Simulation summary

| Compound | Space group | Case | Functional | Average volume per atom [Å³/atom] | experimental value |
|---|---|---|---|---|---|
| HfZrS4 | P2/m | -2% uniaxial strain along [010] | HSE06+D3 | 22.9 | - |
| hexagonal gallium telluride | P6_3/mmc | - | HSE06+D3(BJ) | 28.8 | GaTe (C2/m): volume = 29.94 Å³/atom (diffraction) |
| Ga2Al3PSb4 | R3m | - | DFT-r2SCAN | 27.3 | - |
| lanthanum niobate | I4_1/amd | - | DFT-HSE06 | 16.4 | LaNbO4 (C2/c): volume = 13.95 Å³/atom (diffraction) |
| Cd4SSe3 | P-43m | - | Stillinger-Weber (force field) | 26.9 | - |
| MgZn2N2 | P-3m1 | +2% biaxial strain in the (0001) plane | PBEsol+D3 | 10.8 | - |
| Ti4SeS | P-6m2 | - | DFT-r2SCAN | 16.8 | - |
| MgCdHg2S4 | P3m1 | - | DFT-r2SCAN | 25.0 | - |
| Ba3O2Te | P-3m1 | - | DFT-r2SCAN | 27.3 | - |
| FeSi-type chromium monogermanide | - | - | MACE-MPA-0 (machine-learned potential) | 13.8 | - |
| ZnGaAlS2O2 | C2 | +2% biaxial strain in the (001) plane | B1WC | 16.5 | - |
| normal spinel magnesium aluminate | - | +1% uniaxial strain along [110] | DFT-PBEsol | 9.6 | unstrained MgAl2O4 (Fd-3m): volume = 9.45 Å³/atom (diffraction) |
| GeSi3 | P-4m2 | at 1.5 GPa | GFN1-xTB (tight binding) | 22.2 | - |
| Ni2PdSn | P6_3/mmc | - | HSEsol | 13.9 | - |
| Mg2Cd3S3Te2 | R3m | -1.6% uniaxial strain along [11-20] | PET-OMat-S+D3(BJ) (machine-learned potential) | 27.6 | - |
| Ge7C | Amm2 | -0.8% biaxial strain in the (001) plane | HSE12 | 19.6 | - |